Compound; Space group; Case; Method; Remark; Result; measured
MgCNi3; No. 221; -; DFT-PBE; -; "a-axis length 3.820 angstrom; density 6.329 g/cm³; average distance from each atom to its closest neighbor 2.068 angstrom"; a = 3.811 Å (cubic antiperovskite)
BiAlPAs; No. 160; in the InAlPAs lattice; DFT-r2SCAN; -; calculated band gap E_g 0.00 eV; -
hexagonal GaP; -; under biaxial strain of +1.5% in the (11-20) plane; DFT (LDA); -; calculated lowest direct bandgap 1.177 eV; GaP (P63mc): band gap 2.19 eV (nanostructure, film, 10 K, photoluminescence excitation)
InGa2P2Sb; No. 44; -; DFT-PBE; -; lowest zone-center optical phonon frequency (negative if imaginary) 79.43 cm^-1; -
Y2ScAlN4; No. 166; -; DFT-PBE; -; "a-axis length 3.282 angstrom; c 31.77 angstrom; density 5.139 g/cm³; average distance from each atom to its closest neighbor 2.279 angstrom; min. Al–1NN distance 2.200 angstrom; first-shell Al bond distance (max.) 2.200 angstrom"; -
InGaNAs; No. 160; -; PET-OMat-S (machine-learned potential); -; "G_H 40.43 GPa; Hill-averaged Young's modulus 103.8 GPa; C11 149.4 GPa; C12 50.61 GPa; C13 37.65 GPa; C33 167.1 GPa"; -
Ag2GeO3; No. 59; -; DFT-r2SCAN; -; atomic volume 13.7 Å³ per atom; -
CoCu; P-6m2; -; PET-OMat-S (machine-learned potential); -; atomic volume 11.3 Å³ per atom; -
HfZr2NbO8; No. 82; -; MACE-MPA-0 (machine-learned potential); -; E_form -3.30 eV atom⁻¹; -
fcc Ru; -; -; DFT-r2SCAN; -; atomic volume 13.6 Å³ per atom; Ru (P63/mmc): volume 13.55 Å³/atom (diffraction)
TiSi2O6; No. 21; uniaxially strained by +1% along [100]; PET-OMat-S+D3(BJ) (machine-learned potential); -; "E_strain 0.518 meV/atom; σ (uniaxial, tension positive) 1.061 GPa"; -
zinc blende GaAs; -; -; DFT-PBEsol; -; "Hill-averaged Poisson ratio 0.243; empirically predicted hardness H_V 6.502 GPa; longitudinal sound speed in the polycrystalline material 4.892 km s⁻¹; transverse acoustic velocity v_T in polycrystalline form 2.851 km s⁻¹; θ_D from the mean sound velocity 332.7 K"; Poisson's ratio 0.29 (sphalerite), Knoop hardness 7.5 GPa (sphalerite, single crystal, 25 g load, varies with orientation), longitudinal speed of sound 5.24 km/s, transverse speed of sound 3.35 km/s (single crystal, 300 K, piezoelectrically active shear mode), Debye temperature 355 K (zincblende)
RuNiGe4; No. 166; under biaxial strain of +2% in the (11-20) plane; DFT-PBEsol; -; strain perpendicular to the (11-20) plane -2.809 %; -
GaTa; P63/mmc; -; DFT-r2SCAN; doubtful; DOS within ~0.2 eV of E_F 0.224 states/eV per atom; -
Ge3S2Se; Immm; -; MACE-MPA-0 (machine-learned potential); -; lowest zone-center optical phonon frequency (negative if imaginary) -91.73 cm^-1; -
Fe3Co2Ni; Cmmm; -3% uniaxial strain along [100]; DFT-PBEsol; -; "first-shell Fe bond distance (max.) 3.159 angstrom; mean ε_trans 1.217 %"; -
SnSi7; No. 6; -; DFT-PBE; -; mean Sn-site bond distance (CN = 4) 2.558 angstrom; -
TaCrAlC; No. 164; at 10 GPa; DFT-PBEsol; -; calculated band gap E_g 0.00 eV; -
Pb2SSe; No. 99; -; rVV10; -; atomic volume 29.0 Å³ per atom; -
Zn4GeSiO8; I-4; +2% uniaxial strain along [110]; DFT-PBE; -; "E_strain 1.789 meV/atom; σ (uniaxial, tension positive) 2.401 GPa"; -
CsCu2Br3; No. 63; under biaxial strain of -3.6% in the (001) plane; PBE0+D4; -; calculated band gap E_g 4.06 eV; unstrained CsCu2Br3 (Cmcm): optical gap 3.89 eV (powder, photoluminescence excitation peak at room temperature)
HfWCN; No. 156; -; DFT-PBEsol; -; "a-axis length 2.971 angstrom; c 5.762 angstrom; density 14.64 g/cm³; average distance from each atom to its closest neighbor 2.203 angstrom"; -
Sc2GaY2N5; No. 139; uniaxially strained by -0.5% along [100]; DFT-PBEsol; -; "c 22.53 angstrom; density 5.508 g/cm³; average distance from each atom to its closest neighbor 2.160 angstrom; min. Ga–1NN distance 2.037 angstrom; first-shell Ga bond distance (max.) 2.037 angstrom; mean ε_trans 0.097 %"; -
ZrVSiGe; Pmm2; -2.4% biaxial strain in the (001) plane; DFT-PBEsol; -; calculated band gap E_g 0.00 eV; -